## B4Sb3P (P-43m)
GGA-PBEsol results
remark: doubtful
average ε∞: 11.58
long-wavelength refractive index n∞ averaged over polarisation directions: 3.404

## Ba2BiNbO6 (I4/m)
GGA-PBEsol results
average ε∞: 6.048
long-wavelength refractive index n∞ averaged over polarisation directions: 2.459
birefringence Δn (ne − no): 0.008

## Sn2SiGeO8 (Imm2)
GGA-PBEsol results
average ε∞: 4.301
long-wavelength refractive index n∞ averaged over polarisation directions: 2.074

## AlGaPAs (Pmc2_1)
GGA-PBEsol results
remark: doubtful
average ε∞: 10.27
long-wavelength refractive index n∞ averaged over polarisation directions: 3.204

## sellaite (MgF2)
GGA-PBE results
average ε∞: 2.003
long-wavelength refractive index n∞ averaged over polarisation directions: 1.415
birefringence Δn (ne − no): 0.014
lab value: electronic permittivity = 1.91 (rutile), refractive index = 1.38 (approximate), size of the birefringence = 0.012 (single crystal, green light, optically positive)

## MgZn4S4O (Imm2)
r²SCAN results
average ε∞: 5.025
long-wavelength refractive index n∞ averaged over polarisation directions: 2.242

## SrCaZrTiO6 (I-4)
GGA-PBE results
average ε∞: 5.354
long-wavelength refractive index n∞ averaged over polarisation directions: 2.314
birefringence Δn (ne − no): 0.024

## ordered Ge0.5Si2.5N4 (Pm)
GGA-PBEsol results
average ε∞: 4.442
long-wavelength refractive index n∞ averaged over polarisation directions: 2.108

## ordered AuBr0.5Cl0.5 (I4_1md)
r²SCAN results
average ε∞: 4.813
long-wavelength refractive index n∞ averaged over polarisation directions: 2.194

## GeO2 (P63/mmc)
GGA-PBEsol results
average ε∞: 2.380
long-wavelength refractive index n∞ averaged over polarisation directions: 1.543
birefringence Δn (ne − no): 0.000
lab value: GeO2 (P42/mnm): electronic permittivity = 4.4 (along c); GeO2 (hexagonal, P3121): size of the birefringence = 0.04; GeO2 (quartz, P3121): refractive index = 1.735

## rock-salt LiCl (Fm-3m)
RPBE+D3 results
average ε∞: 2.902
long-wavelength refractive index n∞ averaged over polarisation directions: 1.703
birefringence Δn (ne − no): 0.000
lab value: electronic permittivity = 2.7 (NaCl type, infrared reflectivity oscillator fit), refractive index = 1.662 (at 589 nm, 298 K)

## NaSr2LaTi4O12 (P-42m)
GGA-PBE results
average ε∞: 6.441
long-wavelength refractive index n∞ averaged over polarisation directions: 2.538